{"compound": "(010)-oriented Hf3P2 surface", "space_group": "Pnma, No. 62", "system": "7.1 Å thick", "method": "GGA-PBEsol", "work function [eV]": 3.83}
{"compound": "Mo4S4SeTe3", "space_group": "Cm", "system": "V substituting for Mo (next to 4 S and 2 Se), 1 in 8", "method": "r²SCAN", "remark": "doubtful: it includes the strain energy of another functional's geometry", "ΔE_sub [eV]": -0.25}
{"compound": "1T-ZrTe2", "method": "PBE+D3(BJ)", "density of states N(E) averaged over approximately EF ± 0.4 eV [states/eV per atom]": 0.341}
{"compound": "CdSe", "system": "(10-10)-oriented film, thickness ≈ 8 Å", "method": "HSE06", "ionization potential [eV]": 6.28}
{"compound": "B2 RuTi", "space_group": "Pm-3m, No. 221", "experiment": "formation enthalpy = -154 kJ/mol (by calorimetry)", "method": "r²SCAN", "remark": "doubtful: it includes the strain energy of another functional's geometry", "enthalpy of formation [eV per atom]": -0.83}
{"compound": "ScAl2Ru3", "space_group": "P-3m1, No. 164", "method": "GGA-PBE", "density of states N(E) averaged over approximately EF ± 0.4 eV [states/eV per atom]": 0.850, "shear modulus (VRH average) [GPa]": 77.45, "E_VRH [GPa]": 203.1, "frequency of the highest optical mode at Γ in the computed cell [cm-1]": 305.1, "Drude ħω_p (rms average over x, y and z) [eV]": 4.440, "free-carrier plasma energy in the ab plane [eV]": 4.715}
{"compound": "CuSnO2", "space_group": "P4mm", "system": "sheet, 2 layers", "method": "r²SCAN", "density of states N(E) averaged over approximately EF ± 0.2 eV [states/eV per atom]": 0.229}
{"compound": "(110)-oriented TiSnS4 surface", "space_group": "Imma, No. 74", "system": "5.1 Å thick", "method": "PBE+rVV10L", "computed lowest direct bandgap [eV]": 0.878}
{"compound": "ScAlO3", "space_group": "R3c, No. 161", "experiment": "ScAlO3 (orthorhombic perovskite, Pnma): bulk modulus = 218 GPa (298 K)", "method": "r2SCAN+rVV10", "bulk modulus B0 [GPa]": 198}
{"compound": "CrBr2", "space_group": "C2/m, No. 12", "method": "PBE+D3(BJ)", "remark": "not the ground state", "computed bandgap energy [eV]": 0.21}
{"compound": "ordered Ge0.5Si0.5S2", "space_group": "I-4, No. 82", "system": "Cl_S center, 1 out of 20", "method": "LDA", "computed widest band gap in the vicinity of the Fermi level [eV]": 0.889, "computed HOMO-LUMO energy gap ΔEHL [eV]": 0.275}
{"compound": "(110)-oriented antifluorite Na2Se surface", "system": "4.8 Å thick", "method": "PET-OMAD-S (machine-learned potential)", "surface energy σ [J/m^2]": 0.35}
{"compound": "ordered Hf0.5Ti0.5GeSi", "space_group": "F222, No. 22", "method": "MACE-MPA-0 (machine-learned potential)", "bulk modulus B0 [GPa]": 145}
{"compound": "rucklidgeite (PbBi2Te4)", "space_group": "R-3m, No. 166", "system": "neutral v_Pb center, 28 atoms per supercell, pure elements as reference", "method": "r2SCAN+rVV10", "remark": "doubtful: it includes the strain energy of another functional's geometry", "formation enthalpy [eV]": 2.45}
{"compound": "(0001)-oriented beta-Ge3N4 surface", "system": "6.1 Å thick", "method": "LDA", "conduction band minimum below the vacuum level [eV]": 5.31}
{"compound": "(010)-oriented ordered Ga0.5Al0.5N surface", "space_group": "Cm, No. 8", "system": "6.3 Å thick", "method": "HSE06@PBE", "computed bandgap energy [eV]": 3.60}
{"compound": "alpha-cristobalite SiO2", "experiment": "volume = 14.27 Å³/atom (diffraction)", "method": "Tersoff (force field)", "volume [Å³/atom]": 15.3}
{"compound": "Sn2S3Te", "space_group": "Ima2", "system": "Sb substituting for Sn (next to 4 S and 2 Te), 1 in 8", "method": "GGA-PBE", "a [Å]": 7.864, "b [Å]": 10.84, "lattice parameter c [Å]": 7.557, "mean distance between the dopant and its 6 nearest neighbours [Å]": 2.799, "atomic volume change ΔΩ/Ω0 [%]": 0.047}
{"compound": "Pb3ZrHfTiO9", "space_group": "Pm, No. 6", "method": "MACE-MPA-0+D3(BJ) (machine-learned potential)", "enthalpy of formation [eV per atom]": -2.64}
{"compound": "In3P2Sb", "space_group": "Imm2", "system": "(010) surface, 6.4 Å film", "method": "r²SCAN", "conduction band minimum below the vacuum level [eV]": 4.41}
{"compound": "MnBi2Te4", "space_group": "R-3m, No. 166", "experiment": "volume = 31.69 Å³/atom (diffraction)", "method": "PBE+D3(BJ)", "remark": "not the ground state", "volume [Å³/atom]": 30.5}
{"compound": "RbK5Cl6", "space_group": "C2/m", "system": "(010) surface, 6.7 Å film", "method": "HSE06@PBE", "computed bandgap energy [eV]": 5.36}
{"compound": "NaTaO3", "space_group": "R3c, No. 161", "experiment": "NaTaO3 (Pnma): optical gap = 4.0 eV (at room temperature, from the onset of optical absorption)", "method": "HSE06", "computed bandgap energy [eV]": 4.07}
{"compound": "ordered Hf0.75Ti0.25O2", "space_group": "I-42m, No. 121", "system": "neutral H_i center, supercell size: 24 atoms", "method": "GGA-PBE", "max. displacement of host atoms [Å]": 0.424}